Computed values

SrMgAg2Au3 (space group C2) (on the lattice of CaMgAg2Au3) was studied in HSE12s, where its density of states within about 0.2 eV of the Fermi level equals 0.323 states/eV per atom. Within rSCAN, Mg₂YSbO₆ (space group R3) is found to have a theoretical band gap of 4.21 eV. Within r2SCAN, ordered CuGaS₀.₅Te₁.₅ (space group P1) (P1-ordered, unlike-pair fraction 50%) is found to have a theoretical band gap of 0.77 eV. Within PBEsol, Al₄SnSb₂Se (space group I4̄2m) is found to have an elastic constant C13 of 39.22 GPa, an elastic constant C33 of 75.96 GPa, an elastic constant C44 of 34.12 GPa, a Poisson's ratio (Hill average) of 0.280, a longitudinal speed of sound in a polycrystal of 4.637 km/s and a transverse speed of sound in a polycrystal of 2.564 km/s. Within evGW0@r²SCAN, SnSi₄O₉ (space group C2) (external pressure of 6 GPa) is found to have a theoretical band gap of 5.44 eV. Fe₁₀CoPd (space group C2/m) ([010] axis strained uniaxially by -2%) was studied in r2SCAN, where its longest distance from Fe to its first shell of neighbours equals 2.947 Å and its mean transverse strain equals 0.778 %. La₃Cd₄ (space group Immm) (constrained to the La₃Ga₄ lattice) was studied in SOGGA, where its theoretical band gap equals 0.00 eV. Within BEEF-vdW, TiCo (space group Pm-3m) (+2% biaxial strain in the (110) plane) is found to have a density of states within about 0.2 eV of the Fermi level of 0.933 states/eV per atom, a mean Fermi velocity of 3.319 10⁵ m/s, a spin polarisation near the Fermi level of 50.38 %, a largest spin moment on one atom of 1.021 μB, an energy relative to the unstrained cell of 7.313 meV/atom and a mean in-plane stress, positive in tension of 4.793 GPa. K₂TeAt₆ (space group I4/m) was studied in r2SCAN, where its theoretical band gap equals 1.31 eV. Pd₂SbTe₃ (space group P3̄m1) was studied in PET-OMat-S (machine-learned potential) (remark: without LO-TO splitting), where its top optical phonon equals 188 cm-1. Within PBEsol, Au9Zn2Cu (space group Cmmm) is found to have a density of states within about 0.4 eV of the Fermi level of 0.296 states/eV per atom. Within PBEsol, TiNb₄Mo (space group F4̄3m) is found to have a density of states within about 0.2 eV of the Fermi level of 1.067 states/eV per atom, a shear modulus (Hill average) of 49.06 GPa, a Young's modulus (Hill average) of 134.6 GPa, an elastic constant C11 of 245.4 GPa, an elastic constant C12 of 140.8 GPa and an elastic constant C44 of 47.03 GPa. Within PBEsol, Cu4PtAl5 (space group P4/mmm) (remark: without LO-TO splitting) is found to have a top optical phonon of 374 cm-1. Within r²SCAN+rVV10, Ba2NiO3F (space group P4/nmm) is found to have a net moment of 0.14 μB/atom. Within r2SCAN, MoAl₂ (space group P6₄22) is found to have a density of states within about 0.2 eV of the Fermi level of 0.721 states/eV per atom. TiMoCN (space group R3m) (at 6 GPa) was studied in TPSS, where its theoretical band gap equals 0.00 eV. Within PBEsol, rocksalt tin monosulfide is found to have a shear modulus (Hill average) of 31.27 GPa, a Young's modulus (Hill average) of 79.95 GPa, an elastic constant C11 of 151.6 GPa, an elastic constant C12 of 14.36 GPa, an elastic constant C44 of 17.32 GPa and a Poisson's ratio (Hill average) of 0.278. In the lab, SnS (Pnma) shows a shear modulus of 14.5 GPa (ultrasonic pulse echo), a Young's modulus of 39.6 GPa (ultrasonic pulse echo) and a Poisson's ratio of 0.251 (polycrystal, 97% dense, ultrasonic longitudinal and transverse speeds). K₂TlAs (space group Amm2) was studied in r2SCAN, where its energy of formation equals -0.42 eV/atom. Within SevenNet-0 (machine-learned potential), HfCuGa₂ (space group Cmcm) is found to have an energy of formation of -0.36 eV/atom. Mn₆CN₂ (space group P3̄1m) (external pressure of 15 GPa) was studied in SOGGA, where its volume equals 8.8 Å³/atom. Within BLYP, NaMnSi₂O₆ (space group C2/c) (magnetic ordering: ferromagnetic) is found to have a net moment of 0.40 μB/atom. C₁₈H₄I₄N₄S₄ (space group P1̄) (external pressure of 2 GPa) was studied in LDA, where its theoretical band gap equals 1.29 eV. ordered Hf₀.₅Zr₀.₅SiC₂ (space group P3m1) (+4.5% biaxial (0001) strain at constant perpendicular cell length) was studied in r2SCAN, where its mean distance to the nearest neighbour equals 2.017 Å, its shortest distance from Zr to its first shell of neighbours equals 2.158 Å and its longest distance from Zr to its first shell of neighbours equals 2.255 Å. Within r2SCAN, ZrTi₂Pt₃Si₃ (space group P3m1) is found to have a volume of 17.6 Å³/atom.